| formula | space group | case | functional | remark | result | expt. |
|---|---|---|---|---|---|---|
| Pb5S5TeZn | Cm, monoclinic | - | HSE06 | - | electron effective mass m* 0.44 m_0 | - |
| CHf3N3Ta | Pm-3m, cubic | - | SOGGA | - | V/N 11.2 A^3/atom | - |
| Cl6KPb2Tl | R3, rhombohedral | (10-10) biaxial strain, ε = +2% | r²SCAN | without LO-TO splitting | highest phonon wavenumber at q = 0 (without LO–TO splitting) 233 cm⁻¹ | - |
| BaCrF6 | R-3m, rhombohedral | - | PBEsol | - | V/N 13.7 A^3/atom | volume 13.83 Å³/atom (diffraction) |
| CdKNaSe2 | I-4m2, tetragonal | - | SCAN+rVV10 | - | electron effective mass m* 0.19 m_0 | - |
| AgSeSrTe2Y | Cmcm, orthorhombic | - | PBEsol | doubtful | ε(0) 18.1 | - |
| diamond (C) | - | uniaxial [111] strain of +1.2% | r²SCAN | - | strain energy per atom 2.917 meV/atom; stress along the uniaxial loading direction (positive for tension) 14.12 GPa | - |
| AlIrOsZr | F-43m, cubic | - | rSCAN | - | theoretical E_gap 0.52 eV | - |
| Li2MgRb2Se4Zn | C222, orthorhombic | - | r2SCAN+D3(BJ)-ATM | - | enthalpy of formation -1.39 eV atom⁻¹ | - |
| TiAgB | Cmcm | +2.4% biaxial strain in the (100) plane, other dimensions held | TM | - | electronic density of states near the Fermi level (within about 0.2 eV) 0.443 states/eV per atom; strain energy per atom 15.51 meV/atom; average in-plane stress (tensile positive) 8.179 GPa | - |
| TaPt8 | I4/mmm | +1.6% uniaxial strain along [100] | GFN1-xTB (tight binding) | - | frequency of the lowest Γ-point optical mode (negative values denote imaginary frequencies) 65.19 cm⁻¹ | - |
| AgAu2Ni | Cm, monoclinic | - | EAM (force field) | - | VRH shear modulus G 35.97 GPa; aggregate Young's modulus Y (VRH) 99.91 GPa; highest zone-center phonon frequency of the computed cell 200.0 cm⁻¹; excess enthalpy over a mechanical mixture of Pmm2 Au3Ag and Pmm2 Ni3Ag -30.02 meV/atom; ν (Hill average) 0.389; longitudinal wave speed c_L in a polycrystal 3.646 km/s | - |
| Ge3S2Se4 | P-3m1, trigonal | - | rVV10 | - | electronic density of states near the Fermi level (within about 0.2 eV) 0.293 states/eV per atom; VRH shear modulus G 15.84 GPa; aggregate Young's modulus Y (VRH) 41.70 GPa; elastic constant C11 100.5 GPa; elastic constant C12 45.47 GPa; elastic constant C13 19.93 GPa | - |
| Ba4PdPt3Te4 | C2, monoclinic | - | PBEsol | - | enthalpy of formation -1.13 eV atom⁻¹ | - |
| As4GaIn3 | P-4m2, tetragonal | - | LDA | - | V/N 26.3 A^3/atom | - |
| Cd5S3SeTe2Zn | Cm, monoclinic | (010) biaxial strain, ε = -2% | HSE06 | - | theoretical E_g^dir 1.556 eV; strain energy per atom 5.437 meV/atom; average in-plane stress (tensile positive) -1.526 GPa | - |
| AsBr2ISr3 | P4/mmm, tetragonal | - | PBEsol | - | Debye temperature from elastic constants 213.8 K | - |
| LaNi2As2 | P-3m1 | - | AM05 | - | electronic density of states near the Fermi level (within about 0.2 eV) 0.681 states/eV per atom | - |
| Al6HfTi | P-6m2, hexagonal | - | r²SCAN | - | phonon-induced electrical resistivity parallel to the basal plane at 300 K 30.20 uOhm cm; phonon resistivity ρ_ph parallel to c at T = 300 K 21.52 uOhm cm; λ 0.490; electron mean free path λ (300 K) 5.386 nm | - |
| BrCa3Cl5 | Amm2, orthorhombic | - | PBEsol | - | V/N 23.7 A^3/atom | - |
| delafossite PdCoO2 | R-3m | +1.2% biaxial strain in the (0001) plane | r²SCAN | - | electronic density of states near the Fermi level (within about 0.2 eV) 0.126 states/eV per atom; strain energy per atom 3.728 meV/atom; average in-plane stress (tensile positive) 4.742 GPa | - |
| SiSn | P-4m2, tetragonal | - | HSE06 | doubtful: it includes the strain energy of another functional's geometry | enthalpy of formation 0.17 eV atom⁻¹ | - |
| CoInMn2 | F-43m, cubic | (111) biaxial strain, ε = -0.5% | PBEsol | not the ground state; without LO-TO splitting | highest phonon wavenumber at q = 0 (without LO–TO splitting) 260 cm⁻¹ | - |
| NiPdTi4 | P4/mmm, tetragonal | - | HSE03 | - | theoretical E_gap 0.00 eV | - |
| C2CrTi | R3m, rhombohedral | - | PBEsol | - | electronic density of states near the Fermi level (within about 0.2 eV) 0.082 states/eV per atom; VRH shear modulus G 210.0 GPa; aggregate Young's modulus Y (VRH) 513.4 GPa; elastic constant C11 547.0 GPa; elastic constant C12 167.2 GPa; elastic constant C13 174.9 GPa | - |
| O | Cmcm, orthorhombic | under 3 GPa pressure | r2SCAN+D3(BJ) | - | V/N 10.2 A^3/atom | - |
| FeAs2O | Pmc21 | -1.2% uniaxial strain along [100] | HSE06+D3(BJ) | - | theoretical E_gap 1.65 eV | - |
| CaO4Rb2Th | P2/m, monoclinic | (010) biaxial strain, ε = +1.2% | r2SCAN+D4+SOC | - | strain energy per atom 2.325 meV/atom; average in-plane stress (tensile positive) 1.666 GPa | - |
| SiHF3 | Cmc21 | at 1.5 GPa | HSE06+D3 | - | theoretical E_gap 10.16 eV | - |
| Pd3W | I4/mmm, tetragonal | under 5 GPa pressure | r²SCAN | - | V/N 14.5 A^3/atom | - |
| AlBCu2S4 | I-4, tetragonal | (001) biaxial strain, ε = +1.6% | HSE06 | - | relative change in the (001) interplanar spacing -1.763 % | - |
| MoNZr | P31m, trigonal | - | HISS | - | electronic density of states near the Fermi level (within about 0.2 eV) 0.267 states/eV per atom | - |